HSE03+SOC gives tetragonal ordered Rb₂S₀.₅Se₀.₅ (space group P4/mmm) ((001) in-plane biaxial strain of +1%, no out-of-plane cell relaxation) (remark: without LO-TO splitting) a highest zone-center phonon frequency of 150 cm⁻¹.
hybrid DFT (HSE06) gives BaSrHgSb2 (space group Cmc21) (remark: doubtful: it includes the strain energy of another functional's geometry) a formation energy of -0.98 eV per atom.
hybrid DFT (HSE06) gives orthorhombic MoPt₂Cu (space group Pmmm) a calculated band gap of 0.00 eV.
PET-MAD-S 1.6+D3(BJ) (machine-learned potential) gives rhombohedral In₅NP₂As₂ (space group R3m) (pressure: 2 GPa) a lowest optical phonon at the zone centre (negative if imaginary) of 30.82 cm⁻¹.
MGGAC gives MgNb2Ni3 (space group P4/mmm) a density of states within about 0.2 eV of the Fermi level of 0.679 states/eV per atom.
hybrid DFT (HSE06) predicts that monoclinic ordered Cu₂ZnSiSe₀.₅S₃.₅ (space group Pm) has a volume of 18.7 Å³ per atom.
HSE06+D3(BJ) predicts that AsBi2P3 (space group Cm) (remark: doubtful: the gap is so narrow that the bands may be crossed or inverted) has a calculated band gap of 0.07 eV.
DFT (r2SCAN) predicts that tetragonal Mn₂CoZn (space group P4mm) (biaxial ε_∥ = -0.75%, (100) plane) has a lattice constant c of 5.974 Å, a density of 7.274 g/cm³, a mean distance to the nearest neighbour of 2.524 Å, a shortest distance from Co to its first shell of neighbours of 2.457 Å, a longest distance from Co to its first shell of neighbours of 3.015 Å and a strain normal to the (100) plane of 0.799 %.
EAM (force field) gives rhombohedral Ti₂AgAl₃ (space group R3̄m) (remark: doubtful: it relaxed to a cell whose proportions differ from the given one's by over 8%) a lowest optical phonon at the zone centre (negative if imaginary) of -70.72 cm⁻¹.
DFT-PBEsol gives rhombohedral In₆AlP₇ (space group R3m) a bulk modulus of 69 GPa.
DFT-PBEsol predicts that tetragonal ordered Ga₀.₅Al₀.₅N (space group P4/nmm) (+1.5% shear deformation between [110] and [001]) has an energy relative to the unstrained cell of 1.570 meV/atom and a shear stress of 3.784 GPa.
r2SCAN-L predicts that rhombohedral BaPtAl₂ (space group R3̄m) has a density of states within about 0.2 eV of the Fermi level of 0.765 states/eV per atom and a mean Fermi velocity of 4.311 10⁵ m/s.
DFT (LDA) predicts that cubic BeRu₃Ti₄ (space group Im3̄m) (remark: doubtful: it includes the strain energy of another functional's geometry) has an energy of mixing from BeTi and RuTi in the Pm-3m structure of 27.45 meV/atom.
hybrid DFT (HSE06) predicts that tetragonal NbRu₃ (space group I4/mmm) (lattice parameters set to NbAl₃ values) has a density of states within about 0.2 eV of the Fermi level of 1.039 states/eV per atom and a mean Fermi velocity of 4.423 10⁵ m/s.
hybrid DFT (HSE06) predicts that hexagonal RbScTe₂ (space group P6₃/mmc) has a calculated smallest direct gap of 2.321 eV.
DFT (r2SCAN) gives tetragonal Cr₄Ru (space group I4/m) ((001) in-plane biaxial strain of +2%, no out-of-plane cell relaxation) (remark: without LO-TO splitting) a highest zone-center phonon frequency of 289 cm⁻¹.
OFR2 gives orthorhombic NiPtCuAl (space group Pmmm) a formation energy of -0.56 eV per atom.
DFT (r2SCAN) gives tetragonal Y₃GaAlN₅ (space group I4mm) (remark: without LO-TO splitting) a highest zone-center phonon frequency of 696 cm⁻¹.
DFT-PBEsol gives rock-salt sodium fluoride (biaxial ε_∥ = +1.5%, (111) plane) an energy relative to the unstrained cell of 1.248 meV/atom and a mean in-plane stress, positive in tension of 1.331 GPa.
LAK predicts that perovskite potassium tantalate (-2.4% [001] uniaxial strain) has a volume of 12.7 Å³ per atom. Experimentally, unstrained KTaO3 (Pm-3m) has a volume of 12.69 Å³/atom (298 K, diffraction).
PET-OMAD-S (machine-learned potential) predicts that monoclinic Pb₆S₅ (space group C2/m) (biaxial ε_∥ = +1%, (001) plane) has an energy relative to the unstrained cell of 0.735 meV/atom and a mean in-plane stress, positive in tension of 0.429 GPa.
DFT-PBEsol predicts that BeCd2Se3 (space group P3m1) has a volume of 24.2 Å³ per atom.
hybrid DFT (HSE06) gives tetragonal BeAl₂SiN₄ (space group I4̄2m) a calculated band gap of 4.71 eV.
DD-RSH-CAM gives gamma-InSe (space group R3m) (-3% uniaxial strain along [1-100]) a calculated smallest direct gap of 1.689 eV. Experimentally, unstrained InSe (rhombohedral, R3m) has a smallest direct gap of 1.35 eV.